DFT results

DFT-r2SCAN predicts that tetragonal MnCuZn$_6$ in P4/mmm (+2% biaxial strain in the (001) plane) has an out-of-plane strain normal to (001) of -2.650 %.
DFT-HSE06 predicts that Sc3InGa2N6 in P3m1 (on the lattice of Sc3InAl2N6) has a calculated E$_g$ of 1.59 eV.
rSCAN predicts that trigonal Ti$_2$PtS$_4$Se$_2$ in P3m1 (remark: doubtful: it includes the strain energy of another functional's geometry) has an E$_{form}$ of -1.11 eV per atom.
rVV10 gives NiCo2In3 in P4/mmm an average volume per atom of 15.8 Å³/atom.
DFT-PBEsol gives K3AgZn2Se4 in Cm an ε$_s$ of 11.7.
HSE03 gives B1 ZnO (+3.6% shear strain between [110] and [001]) a calculated minimum direct energy gap of 3.475 eV. Experimentally, unstrained ZnO (adamantine, P63mc) has a band gap of 3.3 eV (300 K).
DFT-HSE06 predicts that hexagonal VIrNi in P6$_3$/mmc has a single-crystal elastic constant C33 of 602.5 GPa, a single-crystal elastic constant C44 of 92.99 GPa, a Hill-averaged Poisson ratio of 0.321, an aggregate compressional wave velocity V$_P$ of 5.804 km s⁻¹, a polycrystalline transverse sound velocity of 2.980 km s⁻¹ and a θ$_D$ from elastic constants of 430.0 K.
WC gives tetragonal PdAl$_4$Si in I4$_1$/amd a N(E) within ~0.4 eV of E$_F$ of 0.284 states/eV per atom.
DFT-HSE06 predicts that monoclinic K$_2$CoF$_2$Br$_2$ in C2/m (+2% biaxial strain in the (001) plane) has a net spin moment of 0.43 μ_B/atom.
DFT-PBEsol gives rhombohedral MgHgS$_2$ in R$\bar{3}$m (+0.5% biaxial strain in the (0001) plane) an energy difference ΔE with respect to the unstrained lattice of 0.256 meV atom⁻¹ and an average in-plane stress (σ$_{xx}$ + σ$_{yy}$)/2 (tensile > 0) of 0.341 GPa.
DFT-HSE06 gives trigonal Ba$_3$Bi$_2$ in P$\bar{3}$m1 a calculated E$_g$ of 0.65 eV.
r2SCAN+D3(BJ) predicts that rhombohedral In$_2$Sb$_2$S$_3$Se$_3$ in R3m has a calculated minimum direct energy gap of 1.212 eV.
DFT-r2SCAN predicts that rhombohedral CaZn$_2$SeO$_6$ in R$\bar{3}$ (on the lattice of CaZn2TeO6) has a wavenumber of the lowest-lying optical phonon at the Brillouin zone centre (negative if imaginary) of 28.01 1/cm, a direction-averaged optical dielectric constant of 3.879, a direction-averaged n(0) of 1.970 and a Δn (n$_e$ − n$_o$) of -0.179.
PET-OMat-S+D3(BJ) (machine-learned potential) gives rhombohedral CdO in R3m (+1% uniaxial strain along [0001]) an average volume per atom of 16.7 Å³/atom. Experimentally, unstrained CdO (Fm-3m) has a volume of 12.94 Å³/atom (diffraction).
DFT-PBEsol gives orthorhombic Ga$_6$P$_3$As$_2$Sb in Pmm2 an aggregate compressional wave velocity V$_P$ of 5.202 km s⁻¹, a polycrystalline transverse sound velocity of 3.020 km s⁻¹ and a θ$_D$ from elastic constants of 354.9 K.
DFT-HSE06 gives rhombohedral Cs$_3$Ga$_3$SbAs$_2$H$_3$ in R3 a calculated E$_g$ of 1.48 eV.
optB86b-vdW gives monoclinic AgAl$_5$ in C2/m a N(E) within ~0.2 eV of E$_F$ of 0.385 states/eV per atom.
MACE-MPA-0+D3(BJ) (machine-learned potential) predicts that InGaO3 in Cmc21 (+1.5% uniaxial strain along [100]) has an average volume per atom of 12.8 Å³/atom. In the lab, unstrained InGaO3 (P63/mmc) shows a volume of 11.42 Å³/atom (diffraction).
DFT-r2SCAN gives monoclinic SrHfV$_2$O$_8$ in C2/m a harmonic average of the effective mass of holes over crystal directions of 2.259 m_e.
DFT-PBEsol gives Al2GaInN4 in No. 166 (under uniaxial strain of -1% in the [0001] direction) an energy difference ΔE with respect to the unstrained lattice of 1.569 meV atom⁻¹ and a uniaxial normal stress (compression negative) of -5.031 GPa.
DD-RSH-CAM gives K6Au4BrCl in I4/mmm a calculated E$_g$ of 0.85 eV.
DFT-r2SCAN predicts that cubic FeAu$_7$ in Fm$\bar{3}$m (remark: not the ground state) has a crystallographic density D$_x$ of 17.41 g/cc, an average nearest-neighbor distance ⟨d$_{NN}$⟩ of 2.892 angstrom, a unit cell dimension a of 8.180 angstrom and a mean bond length between the Au site and its 12 nearest neighbours of 2.892 angstrom.
optB86b-vdW predicts that tetragonal ZrHfRu$_2$ in P4/mmm (on the lattice of ZrTaRu2) has a N(E) within ~0.2 eV of E$_F$ of 0.358 states/eV per atom and a mean carrier speed at the Fermi energy of 5.048 10⁵ m/s.
MACE-MPA-0 (machine-learned potential) gives cubic K$_2$TaBiO$_6$ in Fm$\bar{3}$m (remark: without LO-TO splitting) a highest Γ-point phonon frequency of 753 1/cm.
DFT-PBEsol gives monoclinic Zn$_4$SSe$_2$Te in Cm (remark: doubtful) a direction-averaged optical dielectric constant of 7.614 and a direction-averaged n(0) of 2.759.
DFT (LDA) gives orthorhombic SnGe$_2$Si$_5$ in Pmm2 (-1.2% biaxial strain in the (100) plane) (remark: without LO-TO splitting) a highest Γ-point phonon frequency of 477 1/cm.
DFT-r2SCAN predicts that tetragonal Pd$_2$AgSn in P4/mmm has a crystallographic density D$_x$ of 10.77 g/cc, an average nearest-neighbor distance ⟨d$_{NN}$⟩ of 2.794 angstrom, a unit cell dimension a of 3.355 angstrom, a lattice parameter c of 6.021 angstrom and a mean bond length between the Pd site and its 10 nearest neighbours of 2.850 angstrom.
r2SCAN-L predicts that Cs3RbAu2P2 in Pm (-1.5% biaxial strain in the (001) plane) has an average volume per atom of 33.7 Å³/atom.
PET-MAD-S 1.6 (machine-learned potential) gives tetragonal AsTe$_3$ in P4/mmm an average volume per atom of 29.2 Å³/atom.
DFT-HSE06 gives hexagonal YSi$_2$ in P6/mmm (-0.8% uniaxial strain along [0001]) (remark: doubtful: differences from other cells or methods may come from unequal k-meshes, smearings or other settings; without LO-TO splitting) a highest Γ-point phonon frequency of 414 1/cm.
optB88-vdW gives hexagonal CaNbB$_4$ in P6/mmm an E$_{form}$ of -0.56 eV per atom.
PET-MAD-S 1.6 (machine-learned potential) predicts that tetragonal Ba$_2$SrCaSb$_2$ in P$\bar{4}$m2 (remark: without LO-TO splitting) has a highest Γ-point phonon frequency of 171 1/cm.